Simulation summary

## FeNiPt2 (P4/mmm)
DFT-r2SCAN results
self-consistent anisotropy field in r2SCAN: -5.9 T
self-consistent magnetic hardness κ in r2SCAN: 0.00
self-consistent bound on the energy product in r2SCAN: 0 kJ/m³
magnetisation μ0M in r2SCAN: 1.11 T

## spinel LiTiS2
DFT-PBE results
largest atomic moment: 0.17 μB
magnetisation: 0.04 T
size of the spin polarisation at Fermi level: 6 %
lead of parallel spins over the best other order: 1 meV per magnetic atom

## Li2Ni3RuO8 (Pm)
r2SCAN+U results
largest atomic moment: 1.40 μB
magnetisation: 0.00 T
size of the spin polarisation at Fermi level: 0.0 %
lead of parallel spins over the best other order: -24 meV per magnetic atom

## AgBiHf2O6 (Pmn2_1)
DFT-r2SCAN results
volume: 13 Å³ per atom

## TiP-type ZrAs (P63/mmc)
DFT-r2SCAN results
shear modulus: 71 GPa
Young's modulus: 180 GPa

## CsFeO2 (Cmce)
DFT-PBE results
calculated band gap: 1.6 eV

## NbVC2 (R-3m)
DFT-r2SCAN results
remark: the magnetic order is undecided
largest atomic moment: 0.35 μB
magnetisation: 0.00 T
size of the spin polarisation at Fermi level: 0.0 %
lead of parallel spins over the best other order: -1 meV per magnetic atom

## SbAs2S3I3 (P2_1)
DFT-HSE06 results
calculated band gap: 2.5 eV

## XeF4 (P2_1/c)
r2SCAN+D4 results
energy of formation: -0.7 eV per atom
measured: formation enthalpy = -261.5 kJ/mol (solid, 298 K)

## Cs2SrI4 (I4/mmm)
DFT-HSE06 results
calculated least direct gap: 4.86 eV

## Sr2CrRuO6 (R-3)
DFT-HSE06 results
calculated band gap: 2.2 eV

## Hf2SiO6 (P-1), spin-restricted
DFT-PBE results
calculated least direct gap: 4.98 eV

## Ni4O5 (C2/m)
r2SCAN+U results
remark: the magnetic order is undecided
largest atomic moment: 1.88 μB
magnetisation: 0.00 T
size of the spin polarisation at Fermi level: 100 %
lead of parallel spins over the best other order: -89.8 meV per magnetic atom

## Tl2Hg3S4 (C2/c)
r2SCAN+rVV10 results
calculated band gap: 1.4 eV
measured: optical gap = 2.05 eV (at an unstated temperature)

## BiCl3 (P-1)
r2SCAN+D4 results
net moment: 0.0 μB per atom

## Fe2Cr3O8 (C2/m)
DFT-HSE06 results
calculated least direct gap: 1.94 eV
density: 4.60 g/cm³

## Li3AsSe4 (I-42m)
r2SCANh results
volume: 24 Å³ per atom

## Co3RhN (Pm-3m)
DFT-r2SCAN results
energy of formation: 0.1 eV per atom

## Cs4RbCl5 (I4/m)
DFT-PBE results
volume: 43 Å³ per atom

## La2Rh2PbSn3 (Amm2)
DFT-r2SCAN results
density: 8.55 g/cm³
energy above competing phases: 62 meV/atom
cohesive energy: 4.66 eV/atom
states at Fermi level: 0.45 per eV per atom

## Mn2Th3Ge2O4 (I4/mmm)
DFT-r2SCAN results
density: 9.10 g/cm³
energy above competing phases: -8 meV/atom
cohesive energy: 6.49 eV/atom
states at Fermi level: 0.02 per eV per atom

## MgMnO2 (P4/mmm)
r2SCAN+U results
density: 4.52 g/cm³
energy above competing phases: 37 meV/atom

## Li2AlCrO4 (Pc)
r2SCAN+U results
volume: 9 Å³ per atom

## Tl2HgBr4 (P2_1)
r2SCAN+rVV10 results
shear modulus: 5 GPa
Young's modulus: 14 GPa

## K2NaFeO2 (Ibam)
DFT-r2SCAN results
largest atomic moment: 2.55 μB
magnetisation: 0.00 T
lead of parallel spins over the best other order: -59 meV per magnetic atom

## Mn4NCl5 (P31m)
a learned potential results
height above the crystal of the lowest other structure that a search finds, as a learned potential, and not DFT, relaxes both: -29 meV per atom

## ZnIBr (I-42d)
DFT-r2SCAN results
net moment: 0.0 μB per atom

## Tl4SnTe3 (I4/mcm)
DFT-r2SCAN results
volume: 33 Å³ per atom
measured: volume = 31.84 Å³/atom (diffraction)

## LiTaO2 (P6_3/mmc)
DFT-r2SCAN results
density: 9.63 g/cm³
energy above competing phases: -29 meV/atom
cohesive energy: 6.39 eV/atom

## Be2AlCl2F5 (C2/m)
DFT-r2SCAN results
net moment: 0.0 μB per atom

## CsHBrCl (Ima2)
r2SCAN+rVV10 results
energy of formation: -1.4 eV per atom

## α-CrO(OH) (R3m)
r2SCAN+rVV10 results
net moment: 0.0 μB per atom